DFT results

Crystal & Symmetry & System & experiment & Theory & Remark & Result \\
\hline
SnNi₅Sb & P4/mmm, No. 123 & - & - & optPBE-vdW & - & density of states within about 0.2 eV of the Fermi energy 0.560 states/eV per atom \\
SnNi₃ & P6₃/mmc, No. 194 & +1% uniaxial strain along [11-20] & - & DFT-PBEsol & - & density of states within about 0.2 eV of the Fermi energy 0.597 states/eV per atom; E(ε) − E(0) 0.794 meV/atom; uniaxial stress (tension positive) 2.088 GPa \\
BaRh2Bi2 & I4/mmm & - & - & rev-vdW-DF2 & - & density of states within about 0.2 eV of the Fermi energy 1.002 states/eV per atom \\
PtSi4 & Ccce & - & - & v2-sregTM & - & density of states within about 0.2 eV of the Fermi energy 0.101 states/eV per atom \\
Ga₃InBSb₅ & R3m, No. 160 & - & - & DFT-PBEsol & - & density of states within about 0.2 eV of the Fermi energy 0.068 states/eV per atom \\
Ge₃S₅Te & P3m1, No. 156 & - & - & r2SCAN+rVV10 & - & density of states within about 0.2 eV of the Fermi energy 0.243 states/eV per atom \\
Al₂In₂NAs₃ & Pmm2, No. 25 & +2% uniaxial strain along [001], other dimensions held & - & DFT-HSE06 & - & density of states within about 0.2 eV of the Fermi energy 0.015 states/eV per atom \\
β-ZrSi & Cmcm, No. 63 & +2.25% uniaxial strain along [100] & - & r2SCAN-L & - & density of states within about 0.2 eV of the Fermi energy 0.276 states/eV per atom; average vF 4.534 10⁵ m/s; E(ε) − E(0) 4.455 meV/atom; uniaxial stress (tension positive) 3.689 GPa \\
AgLaCa & I4mm, No. 107 & - & - & DFT-HSE06 & - & density of states within about 0.2 eV of the Fermi energy 0.934 states/eV per atom; average vF 3.929 10⁵ m/s \\
AlMn & Pm3̄m, No. 221 & -0.75% uniaxial strain along [111] & unstrained AlMn (τ, P4/mmm): ordered moment 1.94 μB (for Mn) & DFT (LDA) & - & density of states within about 0.2 eV of the Fermi energy 1.113 states/eV per atom; average vF 2.680 10⁵ m/s; spin polarization near the Fermi level -82.10 %; maximum local spin moment 1.717 Bohr magnetons; E(ε) − E(0) 0.627 meV/atom; uniaxial stress (tension positive) -2.289 GPa \\
In₂Hf₅N₃ & R3̄m, No. 166 & - & - & DFT-HSE06 & - & density of states within about 0.2 eV of the Fermi energy 0.279 states/eV per atom \\
Mg₂Ca₃Ge₄ & C2/m, No. 12 & - & - & DFT-PBEsol & - & density of states within about 0.2 eV of the Fermi energy 0.288 states/eV per atom \\
NiNb₃W₂ & Pmmm, No. 47 & on the lattice of W2Mo3Ni & - & DFT-HSE06 & - & density of states within about 0.2 eV of the Fermi energy 0.713 states/eV per atom \\
Co₂B & I4/mcm, No. 140 & - & ordered moment 0.764 μB (for Co, saturation magnetization) & SOGGA11 & - & density of states within about 0.2 eV of the Fermi energy 1.147 states/eV per atom; spin polarization near the Fermi level -51.96 %; maximum local spin moment 1.020 Bohr magnetons \\
Ga2AlN2P & P3m1 & at 10 GPa & - & M06-SX & - & density of states within about 0.2 eV of the Fermi energy 0.041 states/eV per atom \\
Nb₃CrC₂N₂ & P3m1, No. 156 & - & - & r2SCAN+rVV10 & - & density of states within about 0.2 eV of the Fermi energy 0.303 states/eV per atom \\
V₇Ta & I4/mmm, No. 139 & +1.5% shear strain between [001] and [100] & - & r2SCAN+SOC & - & density of states within about 0.2 eV of the Fermi energy 1.666 states/eV per atom \\
ZrNb3Co & R3m & - & - & WC & - & density of states within about 0.2 eV of the Fermi energy 1.003 states/eV per atom \\
Ag₂BaP₂ & I4/mmm, No. 139 & - & - & DFT-PBEsol & - & density of states within about 0.2 eV of the Fermi energy 0.321 states/eV per atom \\
Mo₃Ti₄ & C2/m, No. 12 & -1.5% biaxial strain in the (100) plane & - & DFT-r2SCAN & - & density of states within about 0.2 eV of the Fermi energy 1.177 states/eV per atom; E(ε) − E(0) 5.153 meV/atom; average in-plane stress (tensile positive) -3.121 GPa \\
NbTiMoCo & P4mm & on the lattice of HfTiMoCo & - & TASK & - & density of states within about 0.2 eV of the Fermi energy 0.735 states/eV per atom; average vF 2.624 10⁵ m/s \\
ordered NiSn₀.₂₅Si₀.₇₅ & Cmm2, No. 35 & on the lattice of Ni4GeSi3 & - & DFT-PBEsol & - & density of states within about 0.2 eV of the Fermi energy 0.281 states/eV per atom \\
AlPt₈ & I4/mmm, No. 139 & -1% uniaxial strain along [001] & - & DFT (LDA) & - & density of states within about 0.2 eV of the Fermi energy 0.879 states/eV per atom; E(ε) − E(0) 0.696 meV/atom; uniaxial stress (tension positive) -1.521 GPa \\
Sn₃Cu & Pm3̄m, No. 221 & on the lattice of CuIn3 & - & DFT-PBEsol & doubtful & density of states within about 0.2 eV of the Fermi energy 0.312 states/eV per atom; average vF 10.22 10⁵ m/s \\
Au₂Lu & P6/mmm, No. 191 & +2.4% uniaxial strain along [0001] & - & WC & - & density of states within about 0.2 eV of the Fermi energy 0.601 states/eV per atom; average vF 5.993 10⁵ m/s; uniaxial stress (tension positive) 2.583 GPa \\
NpAsTe & P4/nmm, No. 129 & - & - & DFT-r2SCAN & - & density of states within about 0.2 eV of the Fermi energy 1.358 states/eV per atom; spin polarization near the Fermi level 88.46 %; maximum local spin moment 3.600 Bohr magnetons \\
Ti4W5 & P-3m1 & -2% biaxial strain in the (10-10) plane & - & DFT-HSE06 & - & density of states within about 0.2 eV of the Fermi energy 0.871 states/eV per atom; E(ε) − E(0) 13.07 meV/atom; average in-plane stress (tensile positive) -6.684 GPa \\
RhCdCl₆ & R3̄, No. 148 & - & - & LDA+SOC & - & density of states within about 0.2 eV of the Fermi energy 0.734 states/eV per atom \\
ZnMgSc₆O₂ & Fm3̄m, No. 225 & - & - & rMS-RPBEl & - & density of states within about 0.2 eV of the Fermi energy 0.481 states/eV per atom \\
HfAu2 & I4/mmm & - & - & DFT-r2SCAN & - & density of states within about 0.2 eV of the Fermi energy 0.487 states/eV per atom; average vF 3.298 10⁵ m/s \\
TiMoNiCo5 & Pmm2 & - & - & DFT-PBEsol & - & density of states within about 0.2 eV of the Fermi energy 0.933 states/eV per atom; spin polarization near the Fermi level -31.49 %; maximum local spin moment 1.088 Bohr magnetons \\
Rh7In & Fm-3m & - & - & DFT-r2SCAN & - & density of states within about 0.2 eV of the Fermi energy 1.015 states/eV per atom \\